Calculated properties

hexagonal ZrO (P-62m) by SevenNet-0 (machine-learned potential) => volume 12.7 Å³/atom [experiment: ZrO (Fm-3m): volume 12.33 Å³/atom (diffraction)]
Cs₂CdGeCl₆ (No. 225) by HSE12 => volume 29.7 Å³/atom
TlMgBiBr₆ (No. 149) by PET-OMat-S (machine-learned potential) => volume 37.4 Å³/atom
27R-SiC (No. 160), +2% uniaxial strain along [0001] by PET-OMat-S (machine-learned potential) => volume 10.7 Å³/atom [experiment: unstrained SiC (27-layer polytype, R3m): volume 10.34 Å³/atom (diffraction)]
LiI (P-3m1) by rVV10 => volume 31.9 Å³/atom [experiment: LiI (Fm-3m): volume 27.00 Å³/atom (diffraction)]
CuAgZnSiSTe₃ (No. 1), -0.8% biaxial strain in the (001) plane by DFT (r2SCAN) => volume 25.6 Å³/atom
EuGe2 (I4/mmm) by hybrid DFT (HSE06) => volume 27.6 Å³/atom
Sr₂CoZnO₂Se₂ (No. 156) by HISS (remark: not the ground state) => volume 20.5 Å³/atom
BaCaMg₂Au₄Sn₂ (No. 21) by SG4 => volume 23.7 Å³/atom
MoCo (P4/mmm), -2% biaxial strain in the (001) plane by TPSS => volume 12.4 Å³/atom
CuAl₅ (No. 12) by DFT (r2SCAN) => volume 15.1 Å³/atom
H₆O₂ICl (No. 160), -3% biaxial strain in the (0001) plane by r2SCAN+D3(BJ) => volume 13.7 Å³/atom